Computed values

Ca3 Si4 Sr5 in Pm, monoclinic by r2SCAN → density ρ 2.99 g/cm³, ΔE vs. competing phases 4 meV atom⁻¹, cohesive energy 3.35 eV per atom
AlB2-type HfB2 in P6/mmm, hexagonal by PBE → K0 250 GPa [measured: bulk modulus = 282 GPa (powder, radial X-ray diffraction under pressure)]
Li2MgTiO4 in P2/c by r2SCAN → magnetic moment 0.0 μB per atom
Cr1 O6 Os1 Sr2 in R-3, rhombohedral by r2SCAN+rVV10 → magnetic moment 0.0 μB per atom [measured: saturation moment per atom = 0.022 μB (polycrystal, 4.5 K, vibrating-sample magnetometry up to 35 T)]
TiCoH4 in Cmcm by r2SCAN → density ρ 4.74 g/cm³, ΔE vs. competing phases 124 meV atom⁻¹, cohesive energy 3.27 eV per atom, total DOS at the Fermi energy 0.36 per eV per atom
La1 Mn2 Ni3 in Amm2, orthorhombic by r2SCAN → highest magnetic moment on any atom 3.63 Bohr magnetons, volume magnetization μ0M 1.02 T, absolute spin polarisation at the Fermi level 52 %, ferromagnetic stabilization energy relative to the lowest competing magnetic order 8.7 meV per magnetic atom [measured: La1 Mn2 Ni3 (alloy, P6/mmm): ordered moment = 2.45 μB (for Mn, 30 K, neutron powder diffraction)]
Y2(OH)2F4·3H2O in C2/m, monoclinic by r2SCAN → electronic dielectric permittivity εel (r2SCAN meta-GGA) 2.43
Ag2 Se3 Sn1 in Imm2, orthorhombic by r2SCAN+rVV10 → magnetic moment 0.0 μB per atom